First-principles data

SrCaSn (space group Pnma)
functional: HSE06
theoretical least direct gap: 0.64 eV

rhombohedral lithium scandium oxide Li4Sc2O5 (space group R3m, no. 160)
functional: HSE06
theoretical least direct gap: 5.29 eV

monoclinic bismuth indium oxide BiInO4 (space group P2/c, no. 13)
functional: HSE06
theoretical least direct gap: 1.28 eV
theoretical band gap with spin-orbit coupling: 1.31 eV
density: 8.30 g/cm³
energy above competing phases: 59 meV/atom

pyrochlore Bi2O7Sn2 (space group Fd-3m, no. 227)
functional: HSE06+D3
theoretical least direct gap: 4.26 eV
theoretical band gap with spin-orbit coupling: 3.40 eV
density: 8.74 g/cm³
energy above competing phases: 21 meV/atom
experimental value: Bi2O7Sn2 (phase not stated): optical gap 2.79 eV (powder, direct-transition Tauc plot, UV-vis diffuse reflectance)

monoclinic ordered MgSn0.5Ge0.5N2 (space group Pc, no. 7)
functional: HSE06
theoretical least direct gap: 3.04 eV
theoretical band gap with spin-orbit coupling: 3.04 eV

monoclinic neodymium tantalum oxide NdTa3O9 (space group P21/m, no. 11)
functional: HSE06
remark: 4f levels left out
theoretical least direct gap: 4.98 eV

orthorhombic barium scandium oxide Ba2Sc2O5 (space group Pbam, no. 55)
functional: HSE06
theoretical least direct gap: 4.32 eV

orthorhombic samarium indium sulfide SmInS3 (space group Pnma, no. 62)
functional: HSE06
remark: 4f levels left out
theoretical least direct gap: 1.93 eV
theoretical band gap with spin-orbit coupling: 1.67 eV

monoclinic ordered In0.5Ga1.5O3 (space group Cm, no. 8)
functional: r2SCAN
theoretical least direct gap: 2.60 eV
experimental value: In0.5Ga1.5O3 (alloy, monoclinic beta-Ga2O3 type (dominant), C2/m): band gap 4.55 eV (film)

orthorhombic copper indium selenide CuIn3Se5 (space group Fdd2, no. 43)
functional: HSE06
theoretical least direct gap: 0.96 eV
theoretical band gap with spin-orbit coupling: 0.92 eV
experimental value: CuIn3Se5 (phase not stated): band gap 1.23 eV

YAgTe2 (space group R-3m)
functional: HSE06
theoretical least direct gap: 2.47 eV

Mg8Hg3ReS12 (space group P1)
functional: HSE06
theoretical least direct gap: 1.46 eV

B-Nb2O5
functional: HSE06
theoretical least direct gap: 4.22 eV
theoretical band gap with spin-orbit coupling: 4.07 eV
experimental value: Nb2O5 (orthorhombic, Pbam): band gap 3.5 eV

trigonal ordered Ge0.5Si0.5O2 (space group P3121, no. 152)
functional: HSE06
theoretical least direct gap: 6.55 eV
theoretical band gap with spin-orbit coupling: 6.45 eV

LaGaTe2 (space group P21/m)
functional: HSE06+D3
theoretical least direct gap: 1.47 eV
theoretical band gap with spin-orbit coupling: 1.34 eV
density: 6.96 g/cm³
energy above competing phases: -19 meV/atom

diaspore-type HO2Sc
functional: HSE06
theoretical least direct gap: 6.62 eV